Computed values

trigonal K3V3O8 [P-3m1, no. 164]
functional: r2SCAN+U
volume: 14.5 Å³/atom

orthorhombic TmPdP [Pnma, no. 62]
functional: r2SCAN+rVV10
volume: 17.1 Å³/atom

tetragonal Sr4LaTe5 [I4/mmm, no. 139]
functional: r2SCAN+rVV10
volume: 36.1 Å³/atom

hexagonal Ni6Ge2B [P-62m, no. 189]
functional: r2SCAN
volume: 10.6 Å³/atom

orthorhombic zirconium diarsenide [Pnma, no. 62]
functional: r2SCAN
volume: 19.2 Å³/atom
expt.: volume 18.87 Å³/atom (diffraction)

monoclinic Ba6In2O [P21/c, no. 14]
functional: r2SCAN
volume: 40.2 Å³/atom

tetragonal lanthanum diiodide [I4/mmm, no. 139]
functional: vdW-DF3-opt2
volume: 35.2 Å³/atom
expt.: volume 35.81 Å³/atom (diffraction)

orthorhombic CuMg2GaS4 [Pmn21, no. 31]
functional: B3LYP
volume: 21.6 Å³/atom

BaAgBiSe3 [P21/c]
functional: HSE06
volume: 28.7 Å³/atom

rhombohedral Li2SrAl2Sn2 [R-3m, no. 166]
functional: r2SCAN
volume: 23.1 Å³/atom

trigonal Li2In2Sn [P-3m1, no. 164]
functional: r2SCAN+rVV10
volume: 21.2 Å³/atom

Zr2Ru3Ga9 [Cmcm]
functional: r2SCAN
volume: 15.7 Å³/atom